Within r²SCAN+U, Ba3Mn2RuO9 (C2/m) is found to have an atomic volume of 14 Å^3/atom.
Gd$_{6}$NiTe$_{2}$ (No. 189) was studied in DFT-r2SCAN, where its atomic volume equals 28 Å^3/atom.
TlAsO$_{2}$ (No. 57) was studied in r²SCAN+rVV10, where its atomic volume equals 18 Å^3/atom.
Within DFT-r2SCAN, Sc2HfSe4 (Cmmm) is found to have an atomic volume of 22 Å^3/atom.
Within DFT-r2SCAN, MgHf2N3 (Pnma) is found to have an atomic volume of 11 Å^3/atom.
Within DFT-r2SCAN, L10 NiCu is found to have an atomic volume of 11 Å^3/atom.
Ni$_{2}$GeO$_{4}$ (nickel orthogermanate) (No. 227) was studied in r²SCAN+U+rVV10, where its atomic volume equals 10 Å^3/atom.
Within DFT-r2SCAN, Sr$_{3}$CaPd (No. 8) is found to have an atomic volume of 41 Å^3/atom.
MoFe$_{2}$B$_{4}$ (No. 71) was studied in DFT-r2SCAN, where its atomic volume equals 8 Å^3/atom. Experiment gives it a volume of 8.47 Å³/atom (diffraction).
BeHgSi2As4 (I-4) was studied in DFT-r2SCAN, where its atomic volume equals 21 Å^3/atom.
B2 zirconium cobalt (no spin) was studied in DFT-r2SCAN, where its atomic volume equals 16 Å^3/atom. Measurements on ZrCo (Pm-3m) find a volume of 16.09 Å³/atom (diffraction).
Within DFT-r2SCAN, Nd$_{2}$Mn$_{3}$FeSi$_{4}$ (No. 115) is found to have an atomic volume of 17 Å^3/atom.